{"compound": "RbLiTa2O6", "space_group": "R3m", "method": "mBJ", "calculated smallest valence-to-conduction band gap at the same k-point [eV]": 3.927}
{"compound": "HfPtS2Se2", "space_group": "P2/m", "method": "DFT (LDA)", "calculated smallest valence-to-conduction band gap at the same k-point [eV]": 0.604}
{"compound": "ScInGa2O6", "space_group": "R3", "system": "+0.75% biaxial strain in the (0001) plane", "method": "DFT-PBEsol", "calculated smallest valence-to-conduction band gap at the same k-point [eV]": 2.824}
{"compound": "GeSi5C5Sn", "space_group": "R3", "method": "HSE06@PBE", "calculated smallest valence-to-conduction band gap at the same k-point [eV]": 3.024}
{"compound": "CdTiNSb", "space_group": "P3m1", "method": "DFT-PBEsol", "calculated smallest valence-to-conduction band gap at the same k-point [eV]": 0.757}
{"compound": "In6MoO12", "space_group": "R-3", "method": "DFT-r2SCAN", "calculated smallest valence-to-conduction band gap at the same k-point [eV]": 2.776}
{"compound": "layered LiCoO2", "space_group": "R-3m", "system": "+0.5% uniaxial strain along [0001]", "method": "WC", "calculated smallest valence-to-conduction band gap at the same k-point [eV]": 0.998}
{"compound": "rutile GeO2", "method": "HSE06@PBE", "calculated smallest valence-to-conduction band gap at the same k-point [eV]": 2.964, "experimental value": "band gap = 4.68 eV (rutile)"}
{"compound": "K2NiF4-type Sr2ZrO4", "method": "GW (G₀W₀@PBE)", "calculated smallest valence-to-conduction band gap at the same k-point [eV]": 5.115}
{"compound": "MgZnO2", "space_group": "Cm", "system": "-2.4% uniaxial strain along [010]", "method": "HSE06@PBE", "calculated smallest valence-to-conduction band gap at the same k-point [eV]": 3.577, "experimental value": "MgZnO2 (alloy, P63mc): band gap = 4.5 eV (film)"}
{"compound": "KBiTi2O6", "space_group": "C2/m", "method": "r²SCAN+D3(BJ)", "calculated smallest valence-to-conduction band gap at the same k-point [eV]": 2.890, "experimental value": "K0.5Bi0.5TiO3 (alloy, P4mm): optical gap = 3.01 eV (ceramic, direct, (αhν)^2 plot, UV-visible Tauc plot)"}
{"compound": "InGaO3", "space_group": "R-3", "system": "+1.6% uniaxial strain along [0001]", "method": "GW (G₀W₀@PBE)", "calculated smallest valence-to-conduction band gap at the same k-point [eV]": 3.240, "experimental value": "unstrained InGaO3 (β-Ga2O3 type, C2/m): band gap = 3.3 eV (approximate)"}